DFT results

Formula, Space group, Functional, Atomic volume [Å³/atom], observed
TaVO4, I41md, r2SCAN+U, 11.1, -
orthorhombic LiScSi₂, "Pnma, No. 62", r²SCAN, 16.7, -
tetragonal Sc₄O₅, "I4/m, No. 87", r²SCAN, 11.6, -
Dy₃Ga₅O₁₂ garnet, -, HSE, 11.6, "volume 11.65 Å³/atom (300 K, diffraction)"